Calculated properties

When LiBi in P4/mmm is calculated with r²SCAN, the bulk modulus is 38 GPa.

We ran LDA on K2Te in Fm-3m and found that its mean electron mass is 0.28 electron masses.

When cubic zinc sulphide is calculated with HSE06, the calculated smallest direct gap is 3.493 eV. As measured, it has a band gap of 3.8 eV (sphalerite, p-type).

When ordered Sn0.25Si0.75 in R3m is calculated with PBEsol, the elastic constant C44 is 40.91 GPa, the Poisson's ratio (Hill average) is 0.248, the Vickers hardness (empirical estimate) is 6.741 GPa, the longitudinal speed of sound in a polycrystal is 6.075 km/s, the transverse speed of sound in a polycrystal is 3.515 km/s and the elastic Debye temperature is 406.6 K.

When hcp Cd in P63/mmc is calculated with PET-OMAD-S (machine-learned potential) (remark: without LO-TO splitting), the top optical phonon is 102 cm⁻¹.

When NaNCO in R3m is calculated with r²SCAN, the volume is 13.8 Å³ per atom. Measurements on it find a volume of 13.93 Å³/atom (diffraction).

We ran PET-OMAD-S (machine-learned potential) on NaTlO2 in R-3m (remark: without LO-TO splitting) and found that its top optical phonon is 417 cm⁻¹.

When B2 ruthenium aluminide in Pm-3m is calculated with PW91, the bulk modulus is 205 GPa. In experiments on it, the bulk modulus is 208 GPa (polycrystal, experimental column of Table 8).

When nickeline (NiAs) in P63/mmc (at 10 GPa) is calculated with PET-MAD-S 1.6 (machine-learned potential), the lowest optical phonon at the zone centre (negative if imaginary) is 141.3 cm⁻¹.

When Li2AgGe in F-43m is calculated with PET-OMAD-S (machine-learned potential), the energy of formation is -0.34 eV per atom.

When ZrTa2C3 in Immm is calculated with PBEsol, the density of states within about 0.2 eV of the Fermi level is 0.288 states/eV per atom, the shear modulus (Hill average) is 217.6 GPa, the Young's modulus (Hill average) is 528.2 GPa, the Poisson's ratio (Hill average) is 0.214, the longitudinal speed of sound in a polycrystal is 7.117 km/s and the transverse speed of sound in a polycrystal is 4.294 km/s.

We ran rVV10 on TaW2CN2 in P-6m2 and found that its volume is 10.9 Å³ per atom.

When sodium selenide (Na2Se) in Fm-3m (in the unit cell of Na2S) is calculated with PBE, the calculated band gap is 2.39 eV.

We ran r2SCAN+D3(BJ) on silicon carbide (SiC) in Cmmm and found that its lattice constant a is 3.790 Å, its lattice constant b is 9.627 Å, its lattice constant c is 3.141 Å, its density is 2.324 g/cm³, its mean distance to the nearest neighbour is 1.620 Å and its shortest distance from C to its first shell of neighbours is 1.370 Å. Measurements on SiC (mixed 4H and 6H, P63mc) find a density of 3.21 g/cm³ (ceramic, sintered with 1.5 wt% C added, about 0.6 wt% O in powder).

We ran PBEsol on Ca3PbSe4 in Pm-3m and found that its density is 5.087 g/cm³, its mean distance to the nearest neighbour is 2.972 Å, its lattice constant a is 5.944 Å, its mean distance from Ca to its 6 nearest neighbours is 2.972 Å and its mean distance from Pb to its 6 nearest neighbours is 2.972 Å.

We ran r²SCAN on rock-salt NaBr in Fm-3m (+3% biaxial strain in the (111) plane, other dimensions held) and found that its mean distance to the nearest neighbour is 3.026 Å, its shortest distance from Na to its first shell of neighbours is 3.026 Å and its longest distance from Na to its first shell of neighbours is 3.026 Å.

When ordered Mg0.5Zn0.5O in P4/mmm ((001) in-plane biaxial strain of +1.2%) is calculated with PW91, the mean electron mass is 0.22 electron masses.

We ran PBE0 on cuprous aluminate (CuAlO2) in P63/mmc (in the unit cell of CuGaO2) and found that its calculated smallest direct gap is 4.887 eV.

We ran PET-OMAD-S (machine-learned potential) on RhGa3 in Pm-3m and found that its lowest optical phonon at the zone centre (negative if imaginary) is -29.70 cm⁻¹.

We ran PBE on L11 PtCu in R-3m (+3% biaxial strain parallel to (0001), zero out-of-plane strain) (remark: doubtful) and found that its density of states within about 0.2 eV of the Fermi level is 0.504 states/eV per atom and its mean in-plane stress, positive in tension is 11.68 GPa.

When B2 IrAl in Pm-3m is calculated with r²SCAN, the volume is 13.4 Å³ per atom.

We ran PBEsol on vacancy-ordered double perovskite cesium tin(IV) chloride in Fm-3m (P = 6 GPa) and found that its calculated band gap is 2.15 eV. As measured, Cs2SnCl6 (cubic vacancy-ordered perovskite, Fm-3m) at ambient pressure has an optical gap of 4.4 eV (powder, optical absorption).

We ran PBE on ordered MoAs0.5P0.5 in P-6m2 and found that its density of states within about 0.2 eV of the Fermi level is 0.457 states/eV per atom and its mean Fermi velocity is 5.428 10⁵ m/s.

We ran PET-OMat-S (machine-learned potential) on L12 TiRh3 and found that its volume is 14.2 Å³ per atom. As measured, it has a volume of 13.96 Å³/atom (diffraction).